First-principles data

ordered InP₀.₅Sb₀.₅(112̄0) slab (R3m), 8.8-Å-thick slab by DFT (PBEsol) => average nearest-neighbour interatomic distance 2.603 Å, slab thickness between the outermost nuclei 7.691 Å, shortest interatomic distance 2.525 Å
Fe₅PtNi₄ (Pmmm), substitutional Co impurity at the Ni site (next to 8 Fe, 3 Ni and 1 Pt), Co doping level: 25% by DFT (PBEsol) => mean density of states in a window of roughly ±0.4 eV centred on E_F 0.879 states/eV per atom, spin polarisation of the electronic states near the Fermi level -50.27 %, total magnetization of the cell 17.36 μ_B, largest local magnetic moment (spin contribution) 2.803 μ_B
vacancy-ordered double perovskite cesium hexachlorostannate(110) slab (Fm3̄m), 11.0-Å-thick slab by DFT (PBEsol) => E_vac − E_VBM 7.13 eV
Ta₂MoCN₂ (Amm2) by PET-OMat-S (machine-learned potential) => mean atomic volume 11.4 Å³/atom
ordered SnPbSe₀.₅S₁.₅ (P4/mmm) by BLYP => mean atomic volume 28.9 Å³/atom
ordered Mg₀.₇₅Zn₀.₂₅O(112̄0) slab (P3m1), 8.2-Å-thick slab by WC => E_vac − E_VBM 5.33 eV
HfZr₂CN₂ (Immm) by DFT (PBE) => E_f -1.54 eV atom⁻¹
ordered In₀.₅Ga₀.₅Se (R3m), nanosheet, 2-layer by HSE06@PBE (remark: doubtful) => electron affinity (EA) 4.44 eV
ordered K₁.₅Na₀.₅Te (P4̄m2) by DFT (PBE) => Voigt–Reuss–Hill shear modulus 6.12 GPa, aggregate Young's modulus Y (VRH) 16.10 GPa, ω_max(Γ) of the simulation cell 148.9 cm⁻¹, K₂Te–Na₂Te mixing energy (Fm3̄m endmembers as reference) 26.10 meV atom⁻¹, ν_H 0.315, longitudinal sound speed in the polycrystalline material 2.979 km s⁻¹
LiAg₂Cd (Fm3̄m) by DFT (PBE) => mean atomic volume 18.0 Å³/atom
niobium disulfide (P6₃/mmc) by PBE+D3(BJ) => mean density of states in a window of roughly ±0.2 eV centred on E_F 0.850 states/eV per atom
ordered ZnSn₀.₅Si₀.₅O₃ (R3̄) by DFT (PBEsol) => orientationally averaged effective hole mass (harmonic average) 2.772 m_0
CoPtSi₂(100) slab (Pmn2₁), 10.3-Å-thick slab by PW91 (remark: doubtful: it includes the strain energy of another functional's geometry) => E_surf 2.04 J/m^2
C₄Si(101̄1) slab (R3̄m), 7.1-Å-thick slab by DFT (PBEsol) => average nearest-neighbour interatomic distance 1.544 Å, slab thickness between the outermost nuclei 7.166 Å, shortest interatomic distance 1.322 Å
ScTiN₂ (Pmmn), substitutional Mg impurity at the Ti site, on 1 of 8 sublattice sites by DFT (PBE) => a-axis length 3.086 Å, length of lattice vector b 4.389 Å, unit-cell parameter c 6.203 Å, average distance from the dopant site to its 6 nearest neighbors 2.206 Å, change in average atomic volume 0.427 %
silver(111) slab, 16.4-Å-thick slab by PBE+D3 => mean density of states in a window of roughly ±0.2 eV centred on E_F 0.277 states/eV per atom
CoNi₃(0001) slab (P6₃/mmc), 4.0-Å-thick slab by MEAM (force field) => E_surf 1.59 J/m^2
GaAl2N3 (P3m1), C substituting for N (site 2 of 6), 4.17% C by PBE0 (remark: doubtful) => total magnetization of the cell 1 μ_B, largest local magnetic moment (spin contribution) 0.419 μ_B
Ta3V2C5 (Immm), (001) surface, 23.0 Å film by DFT (PBE) => vacuum work function 4.20 eV
Bi₂Te₂S (R3̄m), nanosheet, 3-layer by HSE06@PBE => E_vac − E_VBM 5.15 eV
ordered In₀.₅Al₀.₅P₀.₅As₀.₅(112̄0) slab (R3m), 4.1-Å-thick slab by DFT (PBEsol) => E_surf 0.61 J/m^2
GaAlO₃(101̄1) slab (R3̄), 4.0-Å-thick slab by optB88-vdW => computed minimum direct band gap 2.715 eV; vs lab value: GaAlO3 (alloy, R-3c): band gap = 6.45 eV (film, XPS energy-loss onset)
Ti₃CN₂(100) slab (C2/m), 9.0-Å-thick slab by DFT (r2SCAN) => vacuum work function 3.55 eV
FeB-type lanthanum monosilicide by DFT (PBEsol) => mean density of states in a window of roughly ±0.2 eV centred on E_F 0.897 states/eV per atom